Ta4Mo in R-3m, No. 166 by r2SCAN (remark: without LO-TO splitting) => highest phonon wavenumber at q = 0 (without LO–TO splitting) 210 cm^-1
Cd6S5Se in P-3m1 by HSE06 => volume 20.7 Å3/atom
VNiGa in I4mm, No. 107, on the lattice of VRuGa by r2SCAN => density of states within about 0.2 eV of the Fermi energy 0.991 states/eV per atom, mean carrier speed at the Fermi energy 2.724 10⁵ m/s, direction-averaged ω_p 4.065 eV, Drude ħω_p (ab-plane component) 4.074 eV, Drude ħω_p (c-axis component) 4.047 eV, direction-averaged ρλ 9.281 10⁻¹⁶ Ω m²
dolomite CaMgC2O6 in R-3 by DD-RSH-CAM => calculated energy gap 10.17 eV
MnZnCl2 in C2/m, No. 12, on the lattice of MnHgCl2 by PBEsol (remark: doubtful: the gap is so narrow that the bands may be crossed or inverted) => calculated energy gap 0.03 eV
L12 Pt3Sn by PET-OMat-S (machine-learned potential) => frequency of the lowest Γ-point optical mode (negative values denote imaginary frequencies) 80.48 cm^-1
HfPtS4 in C2/m, No. 12 by rVV10 => calculated energy gap 0.62 eV
Hf4AsGaN2 in P-6m2, No. 187, on the lattice of Hf4AuGaN2 by OFR2 => calculated energy gap 0.00 eV
InAlPAs in P3m1, No. 156 by PET-MAD-S 1.6 (machine-learned potential) => volume 24.3 Å3/atom
Ru5NiAl6 in P4/mmm by PBEsol => second-order elastic constant C33 338.1 GPa, second-order elastic constant C44 125.6 GPa, Voigt-Reuss-Hill Poisson ratio ν_VRH 0.275, aggregate compressional wave velocity V_P 6.801 km s⁻¹, polycrystalline transverse sound velocity 3.790 km s⁻¹, Debye temperature from elastic wave velocities 534.8 K
Sr3NF3 in Pm-3m, No. 221 by optPBE-vdW => second-order elastic constant C44 32.20 GPa, Voigt-Reuss-Hill Poisson ratio ν_VRH 0.229, aggregate compressional wave velocity V_P 5.346 km s⁻¹, polycrystalline transverse sound velocity 3.168 km s⁻¹, Debye temperature from elastic wave velocities 385.1 K
Ga2Se2Te in I41md, No. 109, -3% uniaxial strain along [001] by MGGAC => calculated minimum direct energy gap 2.855 eV
HfZrCdAg in P4mm, No. 99 by r2SCAN+SOC => E_form -0.12 eV atom⁻¹
TiAl3-type Pd3In in I4/mmm, No. 139 by PBEsol => ρ_ph(300 K) in the ab plane 5.167 μΩ-cm, e-ph resistivity at 300 K (I ∥ c) 3.734 μΩ-cm, electron-phonon coupling strength λ 0.127, conduction-electron mean free path at 300 K 25.03 nm
MnCd3Se4 in P-42m, No. 111, on the lattice of MnHg3Se4 by N12 => calculated energy gap 0.65 eV
Li2BaS2 in I4/mmm by BEEF-vdW => calculated energy gap 2.18 eV
Rb2TlInO4 in P2/m, No. 10, -1% biaxial strain in the (010) plane by r2SCAN+D3(BJ)-ATM (remark: without LO-TO splitting) => highest phonon wavenumber at q = 0 (without LO–TO splitting) 475 cm^-1
Au2TiAl in P4/mmm, No. 123 by r2SCAN => volume 16.5 Å3/atom
Al6As5Sb in P-4m2, No. 115 by PBEsol (remark: without LO-TO splitting) => highest phonon wavenumber at q = 0 (without LO–TO splitting) 376 cm^-1
C49 HfSi2 in Cmcm, +1.5% biaxial strain in the (010) plane by r2SCAN => calculated energy gap 0.00 eV [experiment: unstrained HfSi2 (Cmcm): band gap 0 eV (metallic, no gap)]
Ti5Pd in Cmmm by r2SCAN => frequency of the lowest Γ-point optical mode (negative values denote imaginary frequencies) 63.67 cm^-1
InGa4N5 in Imm2, No. 44 by r2SCAN => calculated energy gap 1.38 eV [experiment: InGa4N5 (alloy, P63mc): band gap 2.58 eV (film, 51 nm, band-edge photoluminescence peak)]
Ge5Si3 in R3m, No. 160, +1.2% uniaxial strain along [11-20] by r2SCAN => volume 21.8 Å3/atom
NaLa2TaO6 in P21/c, No. 14, -0.8% biaxial strain in the (010) plane by r2SCAN => volume 13.8 Å3/atom